PET-OMat-S (machine-learned potential) run on Ni4 Ru1 (I4/m, no. 87) finished: elastic tensor component C44 = 140.6 GPa, VRH Poisson's ratio = 0.287, longitudinal wave speed cL in a polycrystal = 5.794 km/s, polycrystalline shear wave velocity = 3.166 km/s, Debye temperature ΘD from the average sound velocity = 467.9 K
DFT-r2SCAN run on Al3 Co2 Ni1 (P3m1, no. 156) (remark: doubtful) finished: elastic tensor component C44 = 54.57 GPa, VRH Poisson's ratio = 0.372, longitudinal wave speed cL in a polycrystal = 5.796 km/s, polycrystalline shear wave velocity = 2.616 km/s, Debye temperature ΘD from the average sound velocity = 378.4 K
PET-OMAD-S (machine-learned potential) run on Ag3 P1 Se4 (I-42m, no. 121) finished: elastic tensor component C44 = 18.08 GPa, highest Gamma-point phonon wavenumber of the calculated cell = 370.5 cm⁻¹, VRH Poisson's ratio = 0.391, longitudinal wave speed cL in a polycrystal = 3.580 km/s, polycrystalline shear wave velocity = 1.513 km/s, Debye temperature ΘD from the average sound velocity = 176.0 K
MACE-MPA-0 (machine-learned potential) run on ordered TiTa0.5Nb0.5N2 (I4/mmm, no. 139) finished: elastic tensor component C44 = 58.14 GPa, VRH Poisson's ratio = 0.331, longitudinal wave speed cL in a polycrystal = 6.916 km/s, polycrystalline shear wave velocity = 3.474 km/s, Debye temperature ΘD from the average sound velocity = 534.3 K
MACE-MPA-0 (machine-learned potential) run on Ge2 Ru2 Zr1 (I4/mmm, no. 139) finished: elastic tensor component C44 = 18.03 GPa, VRH Poisson's ratio = 0.391, longitudinal wave speed cL in a polycrystal = 4.953 km/s, polycrystalline shear wave velocity = 2.092 km/s, Debye temperature ΘD from the average sound velocity = 273.4 K
MACE-MPA-0 (machine-learned potential) run on potarite (PdHg) (P4/mmm, no. 123) finished: elastic tensor component C44 = 51.94 GPa, VRH Poisson's ratio = 0.379, longitudinal wave speed cL in a polycrystal = 3.279 km/s, polycrystalline shear wave velocity = 1.449 km/s, Debye temperature ΘD from the average sound velocity = 185.7 K
MACE-MPA-0 (machine-learned potential) run on Ca4 Mg5 Sc1 (P4/mmm, no. 123) finished: elastic tensor component C44 = 27.57 GPa, VRH Poisson's ratio = 0.252, longitudinal wave speed cL in a polycrystal = 5.188 km/s, polycrystalline shear wave velocity = 2.989 km/s, Debye temperature ΘD from the average sound velocity = 320.5 K
MACE-MPA-0 (machine-learned potential) run on Ge1 Ti1 V1 (P4/nmm, no. 129) finished: elastic tensor component C44 = 81.67 GPa, VRH Poisson's ratio = 0.296
SevenNet-0 (machine-learned potential) run on Ag1 Rh2 Sr6 (P-31m, no. 162) finished: elastic tensor component C44 = 9.00 GPa, VRH Poisson's ratio = 0.324, longitudinal wave speed cL in a polycrystal = 2.921 km/s, polycrystalline shear wave velocity = 1.491 km/s, Debye temperature ΘD from the average sound velocity = 145.3 K
MACE-MPA-0 (machine-learned potential) run on Ag2 Cu1 Sb1 Se4 (I-42m, no. 121) finished: elastic tensor component C44 = 15.43 GPa, VRH Poisson's ratio = 0.392, longitudinal wave speed cL in a polycrystal = 3.284 km/s, polycrystalline shear wave velocity = 1.385 km/s, Debye temperature ΘD from the average sound velocity = 155.9 K
MACE-MPA-0 (machine-learned potential) run on Bi2AsSe (R-3m) (remark: doubtful: it relaxed to a cell whose proportions differ from the given one's by over 8%) finished: elastic tensor component C44 = 38.12 GPa, VRH Poisson's ratio = 0.359, longitudinal wave speed cL in a polycrystal = 3.115 km/s, polycrystalline shear wave velocity = 1.461 km/s, Debye temperature ΘD from the average sound velocity = 160.9 K
PET-OMat-S (machine-learned potential) run on Fe2 O6 Sr1 (P-31m, no. 162) finished: elastic tensor component C44 = 41.86 GPa, highest Gamma-point phonon wavenumber of the calculated cell = 604.4 cm⁻¹, VRH Poisson's ratio = 0.286, longitudinal wave speed cL in a polycrystal = 6.115 km/s, polycrystalline shear wave velocity = 3.350 km/s, Debye temperature ΘD from the average sound velocity = 472.8 K
MACE-MPA-0 (machine-learned potential) run on V2Co2Au (P4/mbm) finished: elastic tensor component C44 = 61.26 GPa, VRH Poisson's ratio = 0.329, longitudinal wave speed cL in a polycrystal = 4.991 km/s, polycrystalline shear wave velocity = 2.522 km/s, Debye temperature ΘD from the average sound velocity = 358.7 K
DFT-PBEsol run on Ba1 F6 Re1 (R-3m, no. 166) finished: elastic tensor component C44 = 19.45 GPa, maximum site-projected spin moment = 1.692 μ_B, VRH Poisson's ratio = 0.321, longitudinal wave speed cL in a polycrystal = 3.704 km/s, polycrystalline shear wave velocity = 1.903 km/s, Debye temperature ΘD from the average sound velocity = 258.8 K
MACE-MPA-0 (machine-learned potential) run on NiTeS2 (R-3m) finished: elastic tensor component C44 = 2.90 GPa, VRH Poisson's ratio = 0.426
PET-OMAD-S (machine-learned potential) run on C1 Ge3 Si2 (P3m1, no. 156) finished: elastic tensor component C44 = 47.57 GPa, VRH Poisson's ratio = 0.264, theoretical Vickers hardness (Hv, empirical model) = 7.677 GPa, longitudinal wave speed cL in a polycrystal = 6.013 km/s, polycrystalline shear wave velocity = 3.405 km/s, Debye temperature ΘD from the average sound velocity = 429.7 K
PET-OMat-S (machine-learned potential) run on ordered Nb2BSn0.5Ge0.5 (P-6m2, no. 187) finished: elastic tensor component C44 = 132.1 GPa, VRH Poisson's ratio = 0.252, longitudinal wave speed cL in a polycrystal = 6.025 km/s, polycrystalline shear wave velocity = 3.469 km/s, Debye temperature ΘD from the average sound velocity = 456.2 K
SevenNet-0 (machine-learned potential) run on CaY2AlO (P4/mmm) finished: elastic tensor component C44 = 32.77 GPa, VRH Poisson's ratio = 0.305, longitudinal wave speed cL in a polycrystal = 5.757 km/s, polycrystalline shear wave velocity = 3.047 km/s, Debye temperature ΘD from the average sound velocity = 364.5 K
DFT-PBEsol run on Ag1 Cu1 Ga2 Se4 (I-4, no. 82) finished: elastic tensor component C44 = 32.32 GPa, VRH Poisson's ratio = 0.336, longitudinal wave speed cL in a polycrystal = 4.144 km/s, polycrystalline shear wave velocity = 2.061 km/s, Debye temperature ΘD from the average sound velocity = 242.6 K
PET-OMat-S (machine-learned potential) run on Fe3 Mg2 P1 (R-3m, no. 166) (remark: not the ground state) finished: elastic tensor component C44 = 66.01 GPa, VRH Poisson's ratio = 0.200
PET-MAD-S 1.6 (machine-learned potential) run on Sr4PbS5 (I4/mmm) finished: elastic tensor component C44 = 25.75 GPa, VRH Poisson's ratio = 0.237, longitudinal wave speed cL in a polycrystal = 4.787 km/s, polycrystalline shear wave velocity = 2.810 km/s, Debye temperature ΘD from the average sound velocity = 307.4 K
SevenNet-0 (machine-learned potential) run on Au6 Ba2 Mg1 Si1 (R-3m, no. 166) finished: elastic tensor component C44 = 15.12 GPa, VRH Poisson's ratio = 0.386, longitudinal wave speed cL in a polycrystal = 2.953 km/s, polycrystalline shear wave velocity = 1.275 km/s, Debye temperature ΘD from the average sound velocity = 145.6 K
PET-OMat-S (machine-learned potential) run on Zr2Ni2Au (P4/mbm) finished: elastic tensor component C44 = 63.65 GPa, VRH Poisson's ratio = 0.334, longitudinal wave speed cL in a polycrystal = 4.692 km/s, polycrystalline shear wave velocity = 2.342 km/s, Debye temperature ΘD from the average sound velocity = 307.1 K
SevenNet-0 (machine-learned potential) run on Mo1 Sc2 Si2 (P4/mbm, no. 127) finished: elastic tensor component C44 = 57.74 GPa, VRH Poisson's ratio = 0.342, longitudinal wave speed cL in a polycrystal = 6.427 km/s, polycrystalline shear wave velocity = 3.150 km/s, Debye temperature ΘD from the average sound velocity = 407.7 K
SevenNet-0+D3(BJ) (machine-learned potential) run on Br2 Ca2 F1 H1 (P-4m2, no. 115) finished: elastic tensor component C44 = 22.71 GPa, VRH Poisson's ratio = 0.257, longitudinal wave speed cL in a polycrystal = 3.766 km/s, polycrystalline shear wave velocity = 2.153 km/s, Debye temperature ΘD from the average sound velocity = 265.4 K
PET-MAD-S 1.6 (machine-learned potential) run on CaAu4P2 (P42/mnm) finished: elastic tensor component C44 = 13.51 GPa, highest Gamma-point phonon wavenumber of the calculated cell = 317.0 cm⁻¹, VRH Poisson's ratio = 0.415, longitudinal wave speed cL in a polycrystal = 3.200 km/s, polycrystalline shear wave velocity = 1.220 km/s, Debye temperature ΘD from the average sound velocity = 154.6 K
SevenNet-0 (machine-learned potential) run on Al4 Co1 Rh1 Ru2 (R3m, no. 160) finished: elastic tensor component C44 = 45.24 GPa, VRH Poisson's ratio = 0.361, longitudinal wave speed cL in a polycrystal = 5.933 km/s, polycrystalline shear wave velocity = 2.768 km/s, Debye temperature ΘD from the average sound velocity = 392.7 K
DFT-HSE06 run on tetragonal KN3 finished: elastic tensor component C44 = 8.94 GPa, VRH Poisson's ratio = 0.253, longitudinal wave speed cL in a polycrystal = 4.340 km/s, polycrystalline shear wave velocity = 2.497 km/s, Debye temperature ΘD from the average sound velocity = 321.2 K; vs experiment: C44 = 8.8 GPa (ultrasonic)
PET-OMAD-S (machine-learned potential) run on Pt3 Si1 Zn2 (R-3m, no. 166) finished: elastic tensor component C44 = 37.17 GPa, VRH Poisson's ratio = 0.359, longitudinal wave speed cL in a polycrystal = 4.358 km/s, polycrystalline shear wave velocity = 2.045 km/s, Debye temperature ΘD from the average sound velocity = 276.8 K
MACE-MPA-0 (machine-learned potential) run on Ag6 O6 Te1 (R-3, no. 148) finished: elastic tensor component C44 = 19.97 GPa, VRH Poisson's ratio = 0.376, longitudinal wave speed cL in a polycrystal = 3.101 km/s, polycrystalline shear wave velocity = 1.383 km/s, Debye temperature ΘD from the average sound velocity = 186.9 K
PET-OMAD-S (machine-learned potential) run on Ag1 Ba1 Ge2 Mg1 (I-4m2, no. 119) finished: elastic tensor component C44 = 45.19 GPa, VRH Poisson's ratio = 0.227, longitudinal wave speed cL in a polycrystal = 4.117 km/s, polycrystalline shear wave velocity = 2.447 km/s, Debye temperature ΘD from the average sound velocity = 284.1 K
PET-OMat-S (machine-learned potential) run on tetragonal BaWO4 finished: elastic tensor component C44 = 23.06 GPa, VRH Poisson's ratio = 0.315, longitudinal wave speed cL in a polycrystal = 3.740 km/s, polycrystalline shear wave velocity = 1.943 km/s, Debye temperature ΘD from the average sound velocity = 248.5 K